Simulation summary

Within DFT (r2SCAN), ε-tantalum mononitride (space group P-62m, no. 189) (+3% uniaxial strain along [1-100]) is found to have an a of 5.314 Å, a cell parameter along the c axis of 2.901 Å, a calculated density of 13.97 g/cm³, an average nearest-neighbor distance of 2.089 Å, a shortest center-to-vertex distance in the Ta coordination polyhedron of 2.038 Å and a distance from tantalum to the furthest atom in its first coordination sphere of 2.188 Å. Experimentally, unstrained TaN (hexagonal, P-62m) has a density of 14.1 g/cm³ (directly measured, not X-ray density). Experimentally, unstrained TaN (ε, hexagonal, P-62m) has a = 5.185, c = 2.908 Å (powder, Debye-Scherrer X-ray diffraction).
Within hybrid DFT (HSE06), NiAs-type aluminium phosphide is found to have a calculated energy gap of 0.00 eV. When AlP (F-43m) is measured, the band gap is 2.45 eV (300 K, indirect absorption edge).
Within SevenNet-l3i5+D3(BJ) (machine-learned potential), In3BAs4 (space group Cm, no. 8) is found to have a Debye temperature (elastic) of 197.8 K.
Within SCAN0, NiAs-type magnesium sulphide (space group P63/mmc, no. 194) is found to have a calculated energy gap of 5.61 eV.
Within DFT-PBEsol, ordered Mg0.8Hg0.2Se (space group R-3m, no. 166) is found to have an extinction coefficient κ (λ = 193 nm) of 2.180.
Within DFT (r2SCAN), AgGaTe2 (silver gallium telluride) (space group Ima2, no. 46) is found to have a calculated density of 5.793 g/cm³, an average nearest-neighbor distance of 2.653 Å, an a of 8.916 Å, a b-axis length of 8.916 Å and a cell parameter along the c axis of 12.48 Å. Measurements on AgGaTe2 (chalcopyrite, I-42d) find a density of 6.08 g/cm³ (298 K).
USbTe (space group I4/mmm, no. 139) was studied in PET-OMat-S (machine-learned potential), where its bulk elastic modulus equals 60 GPa.
ZrCo2P2 (space group I4/mmm, no. 139) was studied in LDA (VWN), where its density of electronic states g(E) within roughly 0.2 eV on either side of the Fermi level equals 0.655 states/eV per atom, its spin polarization ratio near the Fermi energy equals 0.03 % and its maximum site-projected spin moment equals 0.364 μ_B.
Within PET-MAD-S 1.6 (machine-learned potential), Ti3Nb2VGeSi2 (space group Amm2, no. 38) (remark: without LO-TO splitting) is found to have a highest optical phonon frequency at Γ of 442 cm⁻¹.
Cs4RbAuO2Se (space group P4/mmm, no. 123) was studied in DFT (r2SCAN), where its formation energy per atom equals -1.19 eV atom⁻¹.
Mg2TiO4 (magnesium orthotitanate) (space group Imma, no. 74) (at 4 GPa) was studied in MACE-MPA-0 (machine-learned potential), where its volume per atom equals 10.8 Å³ per atom.
Within PET-OMat-S (machine-learned potential), Hf6NiGa2 (space group P-62m) (-0.5% uniaxial strain along [0001]) is found to have a volume per atom of 19.3 Å³ per atom.
CoNi2Ga (space group P4/mmm, no. 123) (-2% biaxial strain in the (001) plane) was studied in DFT-PBEsol, where its density of electronic states g(E) within roughly 0.2 eV on either side of the Fermi level equals 1.055 states/eV per atom, its average electron speed at the Fermi level equals 2.166 10⁵ m/s, its spin polarization ratio near the Fermi energy equals -56.97 %, its maximum site-projected spin moment equals 1.121 μ_B, its energy relative to the unstrained structure equals 6.599 meV atom⁻¹ and its half-trace of the in-plane stress tensor (compression negative) equals -5.248 GPa.
Hg7Se6Te (space group R3m, no. 160) was studied in Stillinger-Weber (force field), where its Hill-averaged shear modulus G_H equals 17.45 GPa, its Young's modulus (Voigt–Reuss–Hill average) equals 46.82 GPa, its stiffness matrix element C11 equals 73.56 GPa, its stiffness matrix element C12 equals 37.54 GPa, its stiffness matrix element C13 equals 35.63 GPa and its stiffness matrix element C33 equals 79.12 GPa.
GeSi8C (space group R3m, no. 160) was studied in hybrid DFT (HSE06) (remark: without LO-TO splitting), where its highest optical phonon frequency at Γ equals 757 cm⁻¹.
Within DFT-PBEsol, ScOCl (scandium oxychloride) (space group Pmmn, no. 59) is found to have a calculated energy gap of 4.19 eV.
AuIn3P2Te2 (space group P-4m2, no. 115) was studied in hybrid DFT (HSE06), where its calculated energy gap equals 0.17 eV.
Au2CuGa (space group P4/mmm, no. 123) was studied in DFT (r2SCAN), where its volume per atom equals 15.5 Å³ per atom.
C16H14IN3S2 (space group P1) was studied in PBEsol+D3, where its CBM effective mass equals 4.18 m₀.
TaGe2 (space group Pnma) (+1.5% uniaxial strain along [100], other dimensions held) was studied in HISS, where its density of electronic states g(E) within roughly 0.4 eV on either side of the Fermi level equals 0.344 states/eV per atom.
EuAu (space group Cmcm, no. 63) was studied in PET-OMat-S (machine-learned potential), where its bulk elastic modulus equals 44 GPa.
MoPt3Ni (space group C2/c, no. 15) was studied in DFT (r2SCAN), where its density of electronic states g(E) within roughly 0.2 eV on either side of the Fermi level equals 0.915 states/eV per atom.
Within DFT (r2SCAN), TaNbZn6 (space group P4/mmm) is found to have a calculated energy gap of 0.00 eV.
ilmenite cadmium metastannate was studied in QSGW, where its calculated lowest direct band-gap energy E_dir equals 3.826 eV. Experimentally, it has a band gap of 3.07 eV (ilmenite).